Simulation summary

Compound, Space group, System, lab value, Method, Remark, Result
triiron silicide, P6_3/mmc, -, Fe3Si (Fm-3m): volume 11.34 Å³/atom (diffraction), rVV10, -, mean atomic volume 11.2 A^3/atom
NaYPO4F, C2/m, "substitutional Hf on the Y site, 1-in-4 replacement", -, HSE06, -, theoretical largest gap near EF 5.730 eV; theoretical E_gap (HOMO-LUMO) 1.480 eV; total spin magnetic moment of the cell 1 μB
(0001) NiCu2Sn4 surface, R-3m, t_film = 8.8 Å, -, r²SCAN+rVV10, -, workfunction 4.17 eV
GeSiCSn, Pm, "neutral Sn vacancy (site 1 of 2), 32-atom cell", -, r²SCAN, -, density of states within about 0.4 eV of the Fermi energy 0.114 states/eV per atom
(010) Mg2Cd2HgS5 surface, Cm, t_film = 6.1 Å, -, HSE06, -, conduction band minimum below the vacuum level 3.53 eV
TaW, P-1, "substitutional Zr on the Ta site (site 3 of 4), 1-in-16 replacement", -, r²SCAN, -, a-axis lattice constant 5.368 Å; lattice constant b 5.610 Å; c-axis lattice parameter 9.534 Å; average distance from the dopant site to its 14 nearest neighbors 3.020 Å; ΔV_atom/V_atom 0.614 %
YRhAl4Ge2, R-3m, "substitutional Ni on the Rh site, 1-in-4 replacement", -, HSE12s, -, density of states within about 0.4 eV of the Fermi energy 0.210 states/eV per atom
Ti4NbCN4, R-3m, "substitutional P on the N site (next to 6 Ti), x_P = 25%", -, r²SCAN, -, density of states within about 0.4 eV of the Fermi energy 0.431 states/eV per atom
(110) MnCu2Al Heusler alloy surface, -, t_film = 8.3 Å, -, r²SCAN, doubtful, spin polarisation of the electronic states near the Fermi level -20.64 %
SrY3In4, P4/mmm, "neutral Sr vacancy, 32-atom cell, from the pure elements", -, PET-OMAD-S (machine-learned potential), -, ΔEf 1.53 eV
Cd3Zn2S4Te, Imm2, "neutral vacancy on the Cd sublattice (site 1 of 3), 30-atom supercell", -, M06-HF, -, theoretical largest gap near EF 6.600 eV; theoretical E_gap (HOMO-LUMO) 6.600 eV
TiRh3In2, P4/mmm, -, -, PBEsol, -, bulk modulus B0 181 GPa
Pd3AgCu2Au2In4, P3m1, -, -, r²SCAN, -, density of states within about 0.4 eV of the Fermi energy 0.307 states/eV per atom
lanthanum antimonide, -, "(110)-oriented film, t ≈ 15 Å, outermost La atoms replaced with Lu", -, LDA, -, density of states within about 0.2 eV of the Fermi energy 0.584 states/eV per atom
cubic zinc peroxide, -, "substitutional As on the Zn site, 1-in-16 replacement", -, r²SCAN, doubtful, substitution energy 4.44 eV
BaIrIn2, R3m, "substitutional Ge on the In site (site 2 of 2), 1-in-16 replacement", -, r²SCAN, -, substitution energy -0.05 eV